DFT results

At the SCAN level, a neutral Si(Ge) center (site 2 of 4) in GeSi2 in P3m1 (36-atom cell, Si-rich growth conditions) (remark: doubtful: it includes the strain energy of another functional's geometry) shows a defect formation energy of 0.04 eV.
At the LDA level, VTaC2(10-10) surface in R-3m (4.4 Å thick film) shows a work function of 3.99 eV.
According to PBE+D3(BJ), ordered SnS1.5Se0.5 in P21/m (remark: doubtful) has a static permittivity of 16.9.
At the r²SCAN level, ThCd2(11-20) surface in P6/mmm (15.1 Å thick film) shows a surface energy of 1.07 J/m².
According to r²SCAN, a neutral V(Si) center (site 7 of 8) in ordered Ge0.0625Si0.9375 in Amm2 (32-atom cell, Ge-rich growth conditions) has a defect formation energy of 3.77 eV.
At the HSE level, AlVO4(100) surface in I-4m2 (7.4 Å thick film) shows a calculated smallest direct gap of 2.916 eV.
According to LDA, monoclinic InTaO4(010) surface (17.4 Å thick film) has an ionization potential of 7.36 eV.
At the GGA-PBEsol level, ordered PtGe0.5Si0.5(010) surface in Pmc21 (12.0 Å thick film) shows a surface energy of 1.95 J/m².
At the LAK level, YInAl2O6 in R32 shows a mean electron mass of 0.38 electron masses.
Experiment gives Ag (Fm-3m) a plasma energy of 9.01 eV (Drude fit by eye to infrared optical constants). At the GGA-PBE level, Ag in Fm-3m shows a Drude plasma energy (mean over directions) of 8.989 eV, a resistivity times mean free path, ρλ (mean over directions) of 8.671 10⁻¹⁶ Ω m² and a density of states within about 0.4 eV of the Fermi level of 0.311 states/eV per atom.
According to r²SCAN, a Ta(Ti) center (site 3 of 3) in HfTi3Si3Ge in Pm (site fraction 1/12) has a substitution energy of 0.67 eV.
According to GGA-PBEsol, a neutral V(Si) center (next to 3 Mo, 2 Nb and 9 Si) in Nb2MoSi6 in C222 (supercell size: 36 atoms) has a density of states within about 0.4 eV of the Fermi level of 0.361 states/eV per atom.
According to r²SCAN, a Pd(Cu) center (16-fold site) in AuBe5-type LuCu5 (site fraction 1/20) has a substitution energy of -1.15 eV.
In experiments on NiFe (alloy, Fm-3m), the ordered moment is 2.6 μB (for Fe, neutron diffuse scattering). According to GGA-PBE, NiFe in R-3m has a density of states within about 0.2 eV of the Fermi level of 0.877 states/eV per atom, a mean Fermi velocity of 3.540 10⁵ m/s, a spin polarisation near the Fermi level of -52.83 % and a largest spin moment on one atom of 2.467 μB.
According to MACE-MPA-0 (machine-learned potential), NiTeSe in P3m1 has a volume of 21.0 Å³ per atom.
At the GGA-PBE level, a two-dimensional structure of VSe2 in P-3m1 (2-layer slab) (remark: doubtful) shows a net moment of 0.10 μB per atom.
At the WC level, MgCd4Se3Te2(11-20) surface in R3m (4.4 Å thick film) shows an ionization potential of 5.75 eV.
At the PET-OMat-S (machine-learned potential) level, K8ZnHgP2As2 in Pm shows a shear modulus (Hill average) of 7.29 GPa, a Young's modulus (Hill average) of 18.90 GPa, a highest zone-centre vibration of the computed cell of 371.8 cm⁻¹ and an energy of mixing from K4HgPAs and K4ZnPAs in the R3m structure of 1.353 meV/atom.
According to r²SCAN, GaNbO4(110) surface in C2/m (10.8 Å thick film) has an electron affinity of 3.65 eV.
At the GGA-PBEsol level, WTiO4(100) surface in Pmma (5.9 Å thick film) shows a mean distance to the nearest neighbour of 1.860 Å, a distance between the film's outermost nuclei of 5.171 Å and a shortest distance between two atoms of 1.753 Å.
At the rVV10 level, a two-dimensional structure of SnCuO2 in P4mm (4-layer slab) shows a cleavage energy of 0.42 J/m².
At the GGA-PBE level, a sheet of PbSnSeS2 (remark: doubtful: it includes the strain energy of another functional's geometry) shows an energy of mixing from PbSnSe3 and PbSnS3 as such sheets of 4.912 meV/atom.
According to LDA, a neutral V(Si) center (next to 4 Hf, 9 Si and 1 Ta) in Hf3TaSi8 in C222 (supercell size: 24 atoms) has a density of states within about 0.4 eV of the Fermi level of 0.365 states/eV per atom.
According to PET-OMAD-S (machine-learned potential), Mg3ZnSe2S2 in Cm has a volume of 23.4 Å³ per atom.